Calculated properties

Crystal; Symmetry; System; Theory; Remark; Top optical phonon [cm-1]; experimental value
CaF2-type CoSi2; -; +1.5% biaxial strain parallel to (001), zero out-of-plane strain; DFT-PBE; without LO-TO splitting; 314; -
MgSr2BaSi2O8; P-3m1; -; DFT-r2SCAN; without LO-TO splitting; 1013; -
TiHfO4; Pmc2_1; -1.5% (100) biaxial strain; DFT-r2SCAN; without LO-TO splitting; 983; -
SnInNi2; Fm-3m; -; DFT-PBEsol; without LO-TO splitting; 159; -
Al3InP4; P-43m; -1% uniaxial strain along [001]; PBE+D3(BJ); without LO-TO splitting; 439; -
SnLi8O6; P6_3cm; -; DFT-PBEsol; without LO-TO splitting; 699; -
Sr2SbNbO6; Amm2; -; MACE-MPA-0 (machine-learned potential); without LO-TO splitting; 761; -
GeSi3; P-4m2; +2% (100) biaxial strain; GFN1-xTB (tight binding); without LO-TO splitting; 421; Si0.75Ge0.25 (diamond-type random alloy, Fd-3m): highest zone-centre phonon 502 cm⁻¹ (film, 300 K, Raman scattering)
zinc-blende BiGa; -; -; DFT-PBE; without LO-TO splitting; 169; -
NbScO2; R-3m; -; MACE-MPA-0 (machine-learned potential); without LO-TO splitting; 422; -
PbHgLi2; P6_3/mmc; -; WC; "doubtful: differences from other cells or methods may come from unequal k-meshes, smearings or other settings; without LO-TO splitting"; 389; -
AlB2-type WB2; -; -; BLYP; without LO-TO splitting; 793; -
NbSSe; -; sheet, ε_biax = +0.75% in plane; GFN1-xTB (tight binding); without LO-TO splitting; 320; -
CuNaSe; P4/nmm; uniaxial [110] strain of +1.2%; RPBE; without LO-TO splitting; 185; -
GaAlSb2; R3m; -1.2% biaxial strain in the (0001) plane; PET-OMAD-S (machine-learned potential); without LO-TO splitting; 318; -
SnPdZr; F-43m; -1.5% (111) biaxial strain; MACE-MPA-0 (machine-learned potential); without LO-TO splitting; 186; -
α-Ti; -; +0.5% (0001) biaxial strain; DFT-r2SCAN; without LO-TO splitting; 172; -
Ca2Sr2Sb2O; Imm2; -; SevenNet-0 (machine-learned potential); without LO-TO splitting; 297; -
TiSi4C5; R3m; -; GFN1-xTB (tight binding); without LO-TO splitting; 798; -
LaKO2; R-3m; -; DFT-PBEsol; without LO-TO splitting; 413; -
TaSi2; I4/mmm; -; DFT-PBE; "doubtful: differences from other cells or methods may come from unequal k-meshes, smearings or other settings; without LO-TO splitting"; 339; -
B2NP; P3m1; -; DFT-PBEsol; without LO-TO splitting; 964; -
rock-salt HfC; -; -2.4% biaxial strain parallel to (001), zero out-of-plane strain; PET-OMat-S (machine-learned potential); without LO-TO splitting; 452; -
SnHfN2F2; P-4m2; -; SevenNet-l3i5 (machine-learned potential); without LO-TO splitting; 609; -
GeHf2O6; C2; -; MACE-MPA-0 (machine-learned potential); without LO-TO splitting; 866; -
SnSi3; P3m1; at p = 1 GPa; GFN1-xTB (tight binding); without LO-TO splitting; 458; -
ZnCdGaAl3O8; R3m; -; DFT-PBEsol; without LO-TO splitting; 789; -
Sr3In3Si2TaO14; P321; -; DFT-r2SCAN; without LO-TO splitting; 966; -
LaSi2; P6/mmm; constrained to the LaGa2 lattice; PET-OMat-S (machine-learned potential); without LO-TO splitting; 270; -
NiCoFe2; P4/mmm; -; MACE-MPA-0 (machine-learned potential); without LO-TO splitting; 230; -
Al4GeO8; C2/m; -; MACE-MPA-0 (machine-learned potential); without LO-TO splitting; 835; -
NiIr3Si4; R3; -; PET-OMat-S (machine-learned potential); without LO-TO splitting; 366; -